DFT results

compound  symmetry  case  functional  remark  electron affinity χ [eV]  experiment
stishovite (SiO2)  No. 136  (110) surface plane, slab thickness = 11.9 Å  r2SCAN+D4  -  3.54  SiO2 (amorphous): electron affinity = 0.9 eV (298 K)
rock-salt MgO (001)  -  slab thickness = 10.5 Å  GGA-PBEsol  -  1.59  MgO (Fm-3m): electron affinity = 1.2 eV
diamond cubic Si (110)  -  5.8-Å-thick slab passivated with hydrogen  HSE  -  3.10  -
Al2 Bi1 La1 O6 (100)  No. 121  slab thickness = 8.1 Å  LDA  -  4.14  -
MoS2  -  sheet  GGA-PBE  -  4.34  -
Mo1 Te2  -  ultrathin sheet  HSE  -  3.66  -
Li1 Na2 O6 Rh3 (010)  No. 12  slab thickness = 9.4 Å  r2SCAN+D3(BJ)-ATM  -  3.45  -
ordered LiBiSe1.5S0.5 (100)  No. 44  slab thickness = 5.6 Å  PBE0@PBE  -  3.34  -
rhombohedral SbI3  No. 148  ultrathin sheet, N = 2 layers  rev-vdW-DF2  -  4.20  -
ordered Mg0.25Zn0.75O (010)  No. 38  slab thickness = 11.9 Å  GGA-PBE  -  5.82  -
ordered Sb2Se1.5Te1.5 (010)  No. 12  slab thickness = 4.1 Å  GGA-PBEsol  -  3.75  -
PNbS4  I-4  (100) surface, 8.4 Å film  r²SCAN  doubtful: the cells may differ in a second way, such as a distortion that only some of them made, so their differences needn't come from the stated change  5.24  -
Mo2S3Se  C2/m  sheet, 1 layer  rev-vdW-DF2  doubtful  4.09  -
Ba1 Cl2  -  (10-10)-cut slab, thickness ≈ 14 Å, I substituted for the outermost Cl  HSE06@PBE  -  2.46  -
As2 Te3  No. 12  ultrathin sheet, N = 3 layers  PBEsol+D3  -  4.24  -
Al1 Ga1 In1 Sb3 (010)  No. 44  slab thickness = 4.4 Å  GGA-PBEsol  -  4.06  -
In2AlAs2Sb  P3m1  (11-20) surface, 4.3 Å film  r²SCAN  -  3.59  -
In2Si2O7  C2/m  (110) surface, 15.6 Å film  LDA  -  5.39  -
cubic diamond (C)  -  (111) surface plane, 18.6-Å-thick slab passivated with hydrogen  GGA-PBE  -  0.82  -
N2 O1 Si2 (010)  No. 36  slab thickness = 11.1 Å  GGA-PBE  -  3.54  -
ordered Ge0.5Si0.5O2 (100)  No. 4  slab thickness = 4.4 Å  RPBE  -  3.53  -
In2 S3  No. 166  ultrathin sheet, N = 3 layers  HSE  -  5.65  -
scheelite CaWO4 (001)  -  slab thickness = 8.6 Å  HSE06@PBE  -  3.04  -
Ta2O5  Cmmm  (010) surface, 13.1 Å film  GGA-PBE  -  4.67  Ta2O5 (phase not stated): electron affinity = 3.3 eV
In3P2As  P3m1  (11-20) surface, 8.3 Å film  PBE+D3  -  3.87  -
As1 B1  -  O substituting for As in a sheet, sublattice concentration 1/16  HSE  doubtful: the run may have ended in a false, metastable or unconverged electronic or spin state  3.87  -
Ag2 Na1 S4 Sb1 (100)  No. 121  slab thickness = 6.1 Å  LDA  -  4.07  -
CdCl2-type NiI2  R-3m  sheet, 1 layer  rev-vdW-DF2  not the ground state  5.12  -
As1 O1 Y1 Zn1 (100)  No. 129  slab thickness = 7.9 Å  GGA-PBE  -  2.68  -
B1 CaTe (110)  -  slab thickness = 6.7 Å  GGA-PBEsol  -  3.02  CaTe (Fm-3m): electron affinity = 3.53 eV (temperature dependence of conductivity and thermionic emission)
M'-YTaO4 (010)  -  slab thickness = 5.5 Å  GGA-PBE  -  2.96  -
Hf3 S3 Se2 Te1  -  ultrathin sheet  GGA-PBE  -  4.85  -